Calculated properties

| Compound | Symmetry | Theory | Remark | Result | measured |
|---|---|---|---|---|---|
| rhombohedral GeSe | R3m | rev-vdW-DF2 | - | crystallographic density D_x 5.449 g/cm3; average nearest-neighbor distance 2.674 Å; lattice constant a 3.961 Å; length of lattice vector c 10.20 Å; minimum Ge–neighbor distance d_min 2.674 Å | c = 10.01 Å (powder XRD); GeSe (orthorhombic, Pnma): density 5.6 g/cm³ (298 K) |
| InSc2N3 | P3m1 | LDA | - | crystallographic density D_x 4.813 g/cm3; average nearest-neighbor distance 2.079 Å; lattice constant a 3.436 Å; length of lattice vector c 8.324 Å; ⟨d⟩ from the Sc site to its 4 NNs 2.080 Å | - |
| rhombohedral Na₆InAuS₄ | R3̄ | PBEsol | - | crystallographic density D_x 3.248 g/cm3; average nearest-neighbor distance 2.608 Å; lattice constant a 7.512 Å; length of lattice vector c 18.14 Å; ⟨d⟩ from the Na site to its 6 NNs 2.989 Å | - |
| InGaAsP | Pmm2 | PBE | - | crystallographic density D_x 4.819 g/cm3; average nearest-neighbor distance 2.486 Å; lattice constant a 4.110 Å; lattice parameter b 4.138 Å; length of lattice vector c 5.884 Å; ⟨d⟩ from the P site to its 4 NNs 2.505 Å | - |
| trigonal Mg₆S₅Te | P3m1 | PBEsol | - | crystallographic density D_x 2.491 g/cm3; average nearest-neighbor distance 2.469 Å; lattice constant a 4.083 Å; length of lattice vector c 20.02 Å; ⟨d⟩ from the Mg site to its 4 NNs 2.506 Å | - |
| WMoS4 | P-6m2 | r²SCAN+rVV10 | - | crystallographic density D_x 6.239 g/cm3; average nearest-neighbor distance 2.406 Å; lattice constant a 3.174 Å; length of lattice vector c 12.45 Å; ⟨d⟩ from the S site to its 3 NNs 2.406 Å | - |
| CrSi2 | P6422 | r²SCAN | - | crystallographic density D_x 5.168 g/cm3; average nearest-neighbor distance 2.452 Å; lattice constant a 4.366 Å; length of lattice vector c 6.315 Å; ⟨d⟩ from the Cr site to its 10 NNs 2.494 Å | density 5 g/cm³ (300 K), a = 4.42 Å (γ hP9) |
| GaAlP2 | Cm | PBE | - | crystallographic density D_x 3.154 g/cm3; average nearest-neighbor distance 2.381 Å; lattice constant a 20.18 Å; lattice parameter b 3.887 Å; length of lattice vector c 6.390 Å; interaxial angle β in the conventional cell 90.00 deg | - |
| rhombohedral Fe₂PBr | R3m | PBE | - | crystallographic density D_x 5.024 g/cm3; average nearest-neighbor distance 2.219 Å; lattice constant a 3.612 Å; length of lattice vector c 19.53 Å; d_avg (Fe site to first-shell neighbours) 2.202 Å | - |
| rhombohedral In₃AlP₄ | R3m | PBEsol | - | crystallographic density D_x 4.269 g/cm3; average nearest-neighbor distance 2.472 Å; lattice constant a 4.083 Å; length of lattice vector c 40.04 Å; ⟨d⟩ from the Al site to its 4 NNs 2.429 Å | - |
| tetragonal CaLa₄HgSe₈ | I4̄ | PBE | - | crystallographic density D_x 6.313 g/cm3; average nearest-neighbor distance 2.955 Å; lattice constant a 8.990 Å; length of lattice vector c 9.294 Å; ⟨d⟩ from the Hg site to its 4 NNs 2.913 Å | - |
| trigonal Co₂CuIn | P3m1 | PBE | - | crystallographic density D_x 8.591 g/cm3; average nearest-neighbor distance 2.547 Å; lattice constant a 2.803 Å; length of lattice vector c 8.417 Å; ⟨d⟩ from the In site to its 12 NNs 2.815 Å | - |
| orthorhombic TiSiO₄ | Pmma | PBE | - | crystallographic density D_x 1.864 g/cm3; average nearest-neighbor distance 1.687 Å | - |
| orthorhombic In₂GaSe₃ | Immm | r²SCAN | - | crystallographic density D_x 6.187 g/cm3; average nearest-neighbor distance 2.839 Å; lattice constant a 4.019 Å; lattice parameter b 5.888 Å; length of lattice vector c 12.16 Å; ⟨d⟩ from the Se site to its 6 NNs 2.884 Å | - |
| tetragonal HfAuSiP | P4/nmm | PBEsol | - | crystallographic density D_x 10.94 g/cm3; average nearest-neighbor distance 2.647 Å; lattice constant a 3.682 Å; length of lattice vector c 9.735 Å; ⟨d⟩ from the Au site to its 8 NNs 2.692 Å | - |
| hexagonal CoO | P6₃/mmc | PBE | - | crystallographic density D_x 6.732 g/cm3; average nearest-neighbor distance 2.110 Å; lattice constant a 2.818 Å; length of lattice vector c 5.376 Å; ⟨d⟩ from the Co site to its 6 NNs 2.110 Å | CoO (Fm-3m): density 6.44 g/cm³ (single crystal, 298 K) |
| monoclinic Zn₂Ge₂Se₃Te₃ | Cm | PBE+D3(BJ) | - | crystallographic density D_x 5.668 g/cm3; average nearest-neighbor distance 2.519 Å; lattice constant a 14.29 Å; lattice parameter b 3.533 Å; length of lattice vector c 10.50 Å; interaxial angle β in the conventional cell 98.13 deg | - |
| Ni | - | PBEsol | doubtful | crystallographic density D_x 9.384 g/cm3 | density 8.8 g/cm³ (fcc, 298 K) |
| orthorhombic NiCu₂Al₃ | Fmm2 | PBEsol | - | crystallographic density D_x 5.272 g/cm3; average nearest-neighbor distance 2.418 Å; lattice constant a 4.791 Å; lattice parameter b 8.734 Å; length of lattice vector c 8.030 Å; ⟨d⟩ from the Ni site to its 13 NNs 2.834 Å | - |
| cubic NaAsF₆ | Fm3̄m | PBEsol | - | crystallographic density D_x 2.658 g/cm3; ⟨d⟩ from the As site to its 6 NNs 1.756 Å | - |
| monoclinic Ga₆Te₂Se₃S | Cm | r²SCAN+D3(BJ) | - | crystallographic density D_x 4.949 g/cm3; average nearest-neighbor distance 2.450 Å; lattice constant a 19.64 Å; lattice parameter b 3.838 Å; length of lattice vector c 9.527 Å; interaxial angle β in the conventional cell 118.3 deg | - |
| SnC | P63mc | PBEsol | - | crystallographic density D_x 6.811 g/cm3; average nearest-neighbor distance 2.179 Å; lattice constant a 3.558 Å; length of lattice vector c 23.26 Å; ⟨d⟩ from the Sn site to its 4 NNs 2.179 Å | - |
| RuAuAg2 | Pmm2 | PBE | - | crystallographic density D_x 12.74 g/cm3; average nearest-neighbor distance 2.733 Å; lattice constant a 2.733 Å; lattice parameter b 4.811 Å; length of lattice vector c 5.093 Å; ⟨d⟩ from the Ru site to its 12 NNs 2.870 Å | - |
| monoclinic double perovskite Sr₂NiTeO₆ | - | PBEsol | - | crystallographic density D_x 6.216 g/cm3; average nearest-neighbor distance 2.055 Å; lattice constant a 9.625 Å; lattice parameter b 5.545 Å; length of lattice vector c 5.637 Å; interaxial angle β in the conventional cell 125.7 deg | density 6.15 g/cm³ (monoclinic distorted perovskite, X-ray density, X-ray diffraction), a = 9.663 Å (292 K, powder XRD, on the paper's own axes) |